Calculated properties

At the r²SCAN+U level, MnVO4 in Cmcm, No. 63 (temperature: 300) (remark: without scattering by spins) shows a largest principal value of the r2SCAN+U BTE lattice thermal conductivity tensor at 300 K of 7.57 W/m-K, an orientation-averaged κ_ph at 300 K with all elements monoisotopic (Boltzmann transport, r2SCAN with a Hubbard U correction) of 6.90 W/m-K, a lattice thermal conductivity along the a axis at 300 K from the Boltzmann transport equation with r2SCAN+U of 7.57 W/m-K, a lattice thermal conductivity along the b axis at 300 K (BTE, r2SCAN+U) of 5.54 W/m-K and a κ_ph ∥ c (300 K, BTE, r2SCAN with Hubbard U) of 7.56 W/m-K.
At the r2SCAN level, the (111) surface of Cu2CdSiTe2Se2 in Fmm2 shows a specific surface energy of 0.38 J/m2.
According to the bands' velocities (r²SCAN, with PBEsol's spin-orbit correction), Mg7Tl2 in P-31m, No. 162 has an unscreened plasma frequency ω_p from the r²SCAN functional of 5.53 eV.
At the r2SCAN level, PtIn6Ga2O8 in Fm-3m shows a highest directional κ_L at 300 K (r2SCAN) of 11.53 W/m-K.
At the r2SCAN level, the (112) face of UIr2Ge2 in P4/nmm, No. 129 shows a specific surface energy of 1.35 J/m2.
At the r²SCAN+rVV10 level, the (101) surface of In4Sb3Se in I-42m shows a specific surface energy of 0.39 J/m2.
According to r²SCAN+rVV10, CuSe3Br in Pmna, No. 53 has a maximum directional lattice thermal conductivity at 300 K from the Boltzmann transport equation with r2SCAN of 1.38 W/m-K.
At the G₀W₀@PBEsol level, PtTe2 in P-3m1, No. 164 (start: PBEsol) shows an excited-electron lifetime at 2 eV from one-shot GW on top of PBEsol of 4.7 fs, an electron λ_inel (2 eV, G₀W₀ on PBEsol) of 3.5 nm, an inelastic lifetime τ of 2 eV holes from PBEsol-based G0W0 of 9.7 fs, a hole IMFP at 2 eV from PBEsol-based G0W0 of 6.3 nm and an electron λ_inel (5 eV, G₀W₀ on PBEsol) of 2.2 nm.
At the r²SCAN+rVV10 level, the (100) face of Al4Se3 in Pnnm, No. 58 shows a specific surface energy of 0.45 J/m2.
According to r2SCAN, the (221) face of A15 Zr3Sn in Pm-3n, No. 223 has a work function of 3.63 eV.
At the r2SCAN level, MgIn2SnO6 in R3, No. 146 shows an incompressibility of 164 GPa.
According to r2SCAN, alpha-ZnP2 in P4_32_12, No. 96 has an aa component of the lattice thermal conductivity tensor at 300 K (BTE with r2SCAN force constants) of 20.57 W/m-K, a κ_lat,b (300 K, BTE, r2SCAN) of 20.57 W/m-K, a κ_L,c(300 K) from DFT (r2SCAN) + phonon BTE of 17.82 W/m-K, a mean free path above which phonons carry half of the heat at 300 K (Boltzmann transport, r²SCAN) of 408.5 nm, a κ_L (avg., isotopically pure, 300 K, r2SCAN-BTE) of 20.24 W/m-K and a four-phonon scattering rate of heat-carrying phonons normalized to their total rate at 300 K (Boltzmann equation, r2SCAN functional) of 5.5 %. Measurements on ZnP2 (P43212) find a thermal conductivity of 14 W/(m K) (single crystal, 300 K).
According to r²SCAN+rVV10, the (100) face of AcVO4 in I4_1/amd, No. 141 has a specific surface energy of 0.63 J/m2.
According to r2SCAN, Ho2Ta2C3 in C2/m has a formation energy per atom of -0.65 eV/atom.
According to r2SCAN, Cu2CdSiTeS3 in Cm has a shear modulus of elasticity of 28 GPa and a tensile modulus of 74 GPa.
According to r2SCAN, La3Pd4Ge4 in Immm, No. 71 has a γ_min for Γ-point modes with ω > 50 cm⁻¹ of 1.26, a Gruneisen parameter of the highest-frequency Gamma-point phonon of 1.68, a pressure coefficient dν/dP of the highest optical mode at Γ of 3.92 cm⁻¹ per GPa, a maximum phonon frequency ω_max at the Gamma point (no NAC) of 227 cm^-1, a pressure coefficient of the highest-frequency Raman mode of 3.92 cm⁻¹ per GPa and a bulk modulus K under hydrostatic loading of 97 GPa.